Calculated properties

Cr5In3Ge (chromium indium germanide) (P-3c1) by DFT (PBE) -> volume 17.2 Å³ per atom
Ta6AlSb (Pm-3) by DFT (PBEsol) -> volume 17.8 Å³ per atom
Sr2ZrTiO6 (I4/m), -0.75% biaxial strain in the (001) plane by MACE-MPA-0 (machine-learned potential) -> volume 13.2 Å³ per atom
Mg3Zn5O8 (Cm), -0.5% uniaxial strain along [100] by PET-OMat-S+D3(BJ) (machine-learned potential) -> volume 12.0 Å³ per atom
La4N3F3 (P2/m), -1.5% (001) biaxial strain by DFT (PBE) -> volume 17.9 Å³ per atom
Zr2Ni2GeSi (Pmn2_1) by MACE-MPA-0 (machine-learned potential) -> volume 15.5 Å³ per atom
Hf5CB4 (R-3m) by MACE-MPA-0 (machine-learned potential) -> volume 14.0 Å³ per atom
Pb2MgMoO6 (lead magnesium molybdenum oxide) (I4/m) by DFT (PBE) -> volume 12.9 Å³ per atom
Lu2S2Se (P-3m1) by PET-OMat-S+D3(BJ) (machine-learned potential) -> volume 29.9 Å³ per atom
NbZr2CN2 (I4mm) by MACE-MPA-0 (machine-learned potential) -> volume 12.1 Å³ per atom
cubic CdTe, under uniaxial strain of -1.6% in the [001] direction by PW91 -> volume 36.2 Å³ per atom [lab value: unstrained CdTe (F-43m): volume = 34.01 Å³/atom (diffraction)]
Ba2BiTaS6 (barium bismuth tantalum sulfide) (Fm-3m), external pressure of 2 GPa by DFT (PBEsol) -> volume 25.3 Å³ per atom
Zn6GaAl3O12 (Cm), +2% biaxial strain in the (001) plane by DFT (PBEsol) -> volume 10.9 Å³ per atom
CaSrTi2O6 (calcium strontium titanium oxide) (P4/mmm) by DFT (PBEsol) -> volume 11.6 Å³ per atom
Hf2ZrC3 (I4/mmm) by optB88-vdW -> volume 12.7 Å³ per atom
fluorite-type LaH2 (Fm-3m), started as fluorite by PET-OMat-S (machine-learned potential) -> volume 15.1 Å³ per atom [lab value: volume = 15.17 Å³/atom (diffraction)]
CuAu-ordered InGaSb2 (P-4m2) by DFT (PBE) -> volume 32.9 Å³ per atom
B4N3As (Pmm2), -0.5% (100) biaxial strain by DFT (PBEsol) -> volume 7.5 Å³ per atom
GeF2 (P4_12_12) by DFT-LDA -> volume 14.2 Å³ per atom [lab value: GeF2 (P212121): volume = 16.73 Å³/atom (diffraction)]
Fe2PtNi (Pmm2) by DFT (PBEsol) -> volume 12.2 Å³ per atom
Na4Mn4PAs3 (P4mm), +0.8% (100) biaxial strain by SevenNet-l3i5 (machine-learned potential) -> volume 18.7 Å³ per atom
β′-MgAg, external pressure of 16 GPa by DFT (PBE) -> volume 15.7 Å³ per atom [lab value: MgAg (Pm-3m) at ambient pressure: volume = 16.85 Å³/atom (diffraction)]
Zr3S5Se (P3m1) by PBE+D3(BJ) (remark: doubtful) -> volume 22.2 Å³ per atom
InGa2Al2N5 (R3m), +1.5% uniaxial strain along [1-100] by DFT (PBEsol) -> volume 11.9 Å³ per atom